DFT results

| formula | space group | system | method | volume [Å³ per atom] | experiment |
|---|---|---|---|---|---|
| CoPt2Cu2 | P-3m1 | - | PBEsol | 13.0 | - |
| MgHgZn2TeSe3 | No. 8 | -1.5% biaxial strain parallel to (001) | PET-OMat-S (machine-learned potential) | 27.3 | - |
| strontium zincate (SrZnO2) | No. 166 | -2% biaxial strain parallel to (10-10) | vdW-DF2 | 19.8 | unstrained SrZnO2 (Pnma): volume = 13.90 Å³/atom (diffraction) |
| C12H14Cl2N2O8 | P-1 | - | r2SCAN+D3(BJ) | 9.9 | volume = 10.17 Å³/atom (120 K, diffraction) |
| WCrNi | No. 74 | -2% biaxial strain parallel to (010) | PBEsol | 12.0 | - |
| IrCo2PdGa4 | No. 12 | ordered C2/m structure | PBEsol | 12.9 | - |
| Mg3Sn3Se2Te4 | No. 12 | ε_[001] = +1%, uniaxial | SOGGA11 | 26.9 | - |
| TaMoSi2 | R-3m | - | PET-MAD-S 1.6 (machine-learned potential) | 16.2 | - |